Calculated properties

Vac_F^{0} in MnCs2F2Cl4 (No. 139) (supercell of 36 atoms) was studied in HSE06, where its calculated maximum gap around the Fermi energy equals 1.868 eV, its calculated gap between the highest occupied and lowest unoccupied levels equals 1.868 eV, its net spin magnetic moment per cell equals 13 Bohr magnetons and its highest spin magnetic moment among all atomic sites equals 3.567 Bohr magnetons. Se_P in AlP (No. 136) (1 out of 32) was studied in HSE06, where its calculated maximum gap around the Fermi energy equals 2.381 eV and its calculated gap between the highest occupied and lowest unoccupied levels equals 0.000 eV. As measured, undoped AlP (F-43m) has a band gap of 2.45 eV (300 K). P_As in Si3As4 (No. 215) (1 out of 16) was studied in LDA, where its calculated maximum gap around the Fermi energy equals 0.333 eV and its calculated gap between the highest occupied and lowest unoccupied levels equals 0.333 eV. K2B2Se7 (No. 2) was studied in HSE06, where its calculated maximum gap around the Fermi energy equals 2.754 eV and its calculated gap between the highest occupied and lowest unoccupied levels equals 2.754 eV. ZnMg5O6 (No. 115) was studied in r2SCANh, where its calculated maximum gap around the Fermi energy equals 3.658 eV and its calculated gap between the highest occupied and lowest unoccupied levels equals 3.658 eV. Within r2SCANh, Ca substituting for Mg (4-fold site) in Mg2Zn4S5Te (P3) (1 in 6) is found to have a calculated maximum gap around the Fermi energy of 3.395 eV and a calculated gap between the highest occupied and lowest unoccupied levels of 3.395 eV. Vac_S^{0} (site 6 of 8) in Zn3Hg2Cd3S8 (No. 156) (supercell of 48 atoms) was studied in BEEF-vdW, where its calculated maximum gap around the Fermi energy equals 0.770 eV and its calculated gap between the highest occupied and lowest unoccupied levels equals 0.770 eV. Within r2SCAN+rVV10, a neutral Si vacancy in TiSiO4 (F-43m) (24-atom cell) is found to have a calculated maximum gap around the Fermi energy of 3.617 eV and a calculated gap between the highest occupied and lowest unoccupied levels of 0.000 eV. Br_O (4-fold site) in 6H-Ta2Ba4O9 (No. 176) (1 out of 18) was studied in vdW-DF2, where its calculated maximum gap around the Fermi energy equals 2.954 eV and its calculated gap between the highest occupied and lowest unoccupied levels equals 0.562 eV. Vac_In^{0} (site 3 of 4) in GaIn4BAs6 (No. 1) (supercell of 36 atoms) was studied in HSE06, where its calculated maximum gap around the Fermi energy equals 0.315 eV and its calculated gap between the highest occupied and lowest unoccupied levels equals 0.000 eV. Ag_Cu in wurtzite-stannite ZnCu2SiSe4 (1 out of 8) was studied in evGW0@r2SCAN, where its calculated maximum gap around the Fermi energy equals 1.223 eV and its calculated gap between the highest occupied and lowest unoccupied levels equals 1.223 eV. Experimentally, ZnCu2SiSe4 (Pmn21) has a band gap of 2.35 eV (roughly, a direct gap, at room temperature, by electrolyte electroreflectance, on a single crystal). Within PBEsol, S substituting for P (site 1 of 3) in Ga2Al3P5 (I-4m2) (1 in 25) is found to have a calculated maximum gap around the Fermi energy of 1.482 eV and a calculated gap between the highest occupied and lowest unoccupied levels of 0.000 eV. Within PBEsol, Eu_Ga in α-GaN (1 out of 18) is found to have a calculated maximum gap around the Fermi energy of 1.316 eV and a calculated gap between the highest occupied and lowest unoccupied levels of 0.000 eV. As measured, undoped GaN (wurtzite, P63mc) has a band gap of 3.5 eV. Within HSE06, clinopyroxene MgGeO3 is found to have a calculated maximum gap around the Fermi energy of 4.637 eV and a calculated gap between the highest occupied and lowest unoccupied levels of 4.637 eV. Experimentally, MgGeO3 (Pbca) has an optical gap of 5.68 eV (polycrystal, 295 K, diffuse reflectance). Within HSE12, K_Ba (8-fold site) in Sn2Ba3O7 (No. 10) (1 out of 6) is found to have a calculated maximum gap around the Fermi energy of 2.816 eV, a calculated gap between the highest occupied and lowest unoccupied levels of 0.000 eV, a net spin magnetic moment per cell of 1 Bohr magnetons and a highest spin magnetic moment among all atomic sites of 0.402 Bohr magnetons. Ir_Sn in stannite SnCdCu2Se4 (No. 121) (1 out of 4) was studied in HSE06, where its calculated maximum gap around the Fermi energy equals 0.666 eV and its calculated gap between the highest occupied and lowest unoccupied levels equals 0.000 eV. Experiment gives undoped SnCdCu2Se4 (tetragonal, I-42m) a band gap of 0.96 eV.